We ran PET-OMat-S (machine-learned potential) on CoO (P42/mmc) (remark: doubtful: it relaxed to a cell whose proportions differ from the given one's by over 8%) and found that its mean atomic volume is 12 Å³ per atom. In experiments on CoO (Fm-3m), the volume is 9.65 Å³/atom (diffraction).
When hexagonal nickel monotelluride is calculated with DFT-PBE, the electronic density of states near the Fermi level (within about 0.2 eV) is 0.636 states/eV per atom and the Fermi velocity averaged over the Fermi surface is 4.723 10⁵ m/s.
When AlHfPdZr (F$\bar{4}$3m) is calculated with DFT-PBEsol, the mean atomic volume is 18 Å³ per atom.
We ran PET-MAD-S 1.6+D3(BJ) (machine-learned potential) on CuAu-ordered AlGaN2 (P-4m2) (remark: without LO-TO splitting) and found that its top zone-centre optical mode is 704 cm⁻¹.
When B$_2$FeNi (Amm2) (+2% [010] uniaxial strain, lateral dimensions fixed) is calculated with vdW-DF-C09, the electronic density of states near the Fermi level (within about 0.2 eV) is 0.460 states/eV per atom, the Fermi velocity averaged over the Fermi surface is 2.994 10⁵ m/s, the spin polarization around the Fermi energy is 4.76 % and the highest spin magnetic moment among all atomic sites is 0.968 μ_B.
We ran MACE-MPA-0 (machine-learned potential) on 3R beta-CCuNS and found that its formation enthalpy is 0.1 eV/atom.
We ran rev-vdW-DF2 on γ-NOTa and found that its average electron effective mass is 1.11 mₑ.
When HfS$_2$Se$_2$Sn (P3m1) is calculated with optB88-vdW, the calculated min. direct gap is 1.250 eV.
When Cu2NiSn (Pmmn) is calculated with DFT-PBE, the calculated bandgap is 0.0 eV.
When HfZr4O10 (I4/m) is calculated with DFT-r2SCAN, the formation enthalpy is -3.7 eV/atom.
When a sheet of Bi2AsSb3Se4Te5 (-1.2% uniaxial strain along a shortest lattice vector) is calculated with DFT (LDA), the E$_{strain}$ is 0.913 meV per atom and the uniaxial membrane stress (negative in compression) is -0.847 N/m.
When O$_6$Pb$_2$SSe (Pm) (biaxially strained by -1% in the (010) plane) is calculated with DFT-PBEsol, the maximum first-shell Pb–neighbour separation r$_{max}$ is 3.007 angstrom and the lattice strain Δd/d$_0$ of the (010) planes is 0.721 %.
We ran DFT-PBEsol on CsCl-type CuZr and found that its electronic density of states near the Fermi level (within about 0.2 eV) is 1.344 states/eV per atom and its Fermi velocity averaged over the Fermi surface is 3.070 10⁵ m/s.
We ran HSE06@PBE on MgSiO3 (R32) (-1.2% uniaxial strain along [1-100]) and found that its calculated min. direct gap is 7.007 eV. In experiments on unstrained MgSiO3 (enstatite, Pbca), the band gap is 8.8 eV (300 K, normal-incidence specular reflectance).
We ran DFT-PBEsol on anatase titania (under uniaxial strain of +1.2% in the [001] direction) and found that its cell parameter a is 3.760 angstrom, its lattice parameter c is 9.667 angstrom, its density ρ is 3.882 g/cm^3, its ⟨d$_{NN}$⟩ is 1.927 angstrom, its shortest O–neighbor distance in the first coordination shell is 1.927 angstrom and its maximum first-shell O–neighbour separation r$_{max}$ is 1.993 angstrom. In experiments on unstrained TiO2 (anatase, I41/amd), a = 3.78, c = 9.49 Å and the density is 3.84 g/cm³.
We ran DFT-PBE on BBa$_3$O$_3$P (P6$_3$/mmc) and found that its mean atomic volume is 23 Å³ per atom. In the lab, it shows a volume of 22.13 Å³/atom (diffraction).
When Ni$_3$RuSi$_8$ (Cmmm) is calculated with DFT-r2SCAN, the formation enthalpy is -0.4 eV/atom.
We ran PBE+SOC on cubic CaMoO$_3$ and found that its electronic density of states near the Fermi level (within about 0.2 eV) is 0.368 states/eV per atom.
When CdS$_2$Sn (P4/nmm) (under 2 GPa pressure) is calculated with optB88-vdW, the electronic density of states near the Fermi level (within about 0.2 eV) is 0.163 states/eV per atom.
When diamond cubic Si (Fd-3m) is calculated with DFT-PBEsol, the mean atomic volume is 20 Å³ per atom. Experiment gives Si (Fd-3m) a volume of 20.02 Å³/atom (diffraction).
We ran PBEsol+D3(BJ) on B2 caesium iodide (under 2 GPa pressure) (remark: doubtful) and found that its orientationally averaged effective hole mass (harmonic average) is 0.649 mₑ.
When HfLi$_2$O$_6$W (R3) (-4.5% [0001] uniaxial strain, lateral dimensions fixed) is calculated with DFT-PBE, the E$_{strain}$ is 18.62 meV per atom and the tension-positive uniaxial stress is -11.90 GPa.
We ran DFT-PBEsol on a 2D sheet of GST-124 and found that its orientationally averaged effective hole mass (harmonic average) is 0.236 mₑ.
We ran DFT-PBEsol on RuPt (P4/mmm) and found that its electronic density of states near the Fermi level (within about 0.2 eV) is 1.348 states/eV per atom and its Fermi velocity averaged over the Fermi surface is 4.943 10⁵ m/s.
When HgSeSnTe (P4/mmm) is calculated with DFT-PBEsol, the mean atomic volume is 27 Å³ per atom.
We ran DFT-r2SCAN on ZnVAsO6 (Cm) (remark: doubtful) and found that its orientationally averaged effective hole mass (harmonic average) is 4.644 mₑ.
When C$_4$Nb$_4$Ta$_3$W (P3m1) is calculated with DFT-PBE, the calculated bandgap is 0.0 eV.
When LaO$_6$Sc$_2$Y (P3m1) is calculated with MACE-MPA-0 (machine-learned potential) (remark: without LO-TO splitting), the top zone-centre optical mode is 612 cm⁻¹.
We ran rigid-ion Morse (force field) on nickel(II) orthosilicate spinel (biaxially strained by +2.4% in the (111) plane) and found that its E$_{strain}$ is 12.65 meV per atom and its ⟨σ$_∥$⟩ (tension positive) is 8.538 GPa.
When B31 nickel monosilicide (biaxially strained by +1% in the (001) plane) is calculated with DFT-PBE, the wavenumber of the lowest-lying optical phonon at the Brillouin zone centre (negative if imaginary) is 150.2 cm⁻¹.
We ran MACE-MPA-0 (machine-learned potential) on CrN$_3$Ti$_2$ (P$\bar{3}$m1) and found that its formation enthalpy is -1.3 eV/atom.
When rock-salt sodium bromide is calculated with DFT-r2SCAN, the density ρ is 3.273 g/cm^3, the ⟨d$_{NN}$⟩ is 2.966 angstrom, the cell parameter a is 5.933 angstrom and the mean Na-site bond distance (CN = 6) is 2.966 angstrom. When NaBr (Fm-3m) is measured, the density is 3.2 g/cm³ (NaCl structure) and a = 5.977 Å (NaCl structure, 299 K).